* hexagonal Y2Fe17 (P6_3/mmc): r²SCAN mean atomic volume 13.8 Å³/atom
* monoclinic Na3Y2NpS6 (C2/m): r²SCAN mean atomic volume 23.2 Å³/atom
* rhombohedral Ta3Nb3Sn2 (R32): r²SCAN mean atomic volume 18.6 Å³/atom
* monoclinic Ag2In3Sn4 (C2/m): r²SCAN mean atomic volume 25.2 Å³/atom
* monoclinic Cs3Ce2AgSe6 (C2/m): r²SCAN+rVV10 mean atomic volume 32.4 Å³/atom
* Fr4ZnSb2 (R-3m): r²SCAN+rVV10 mean atomic volume 53.5 Å³/atom
* monoclinic hafnium tetrachloride (HfCl4) (C2/c): r²SCAN+rVV10 mean atomic volume 26.8 Å³/atom [measured: HfCl4 (P2/c): volume 27.35 Å³/atom (diffraction)]
* tetragonal Ba2Sc2Bi2As (I4/mmm): r²SCAN+rVV10 mean atomic volume 33.0 Å³/atom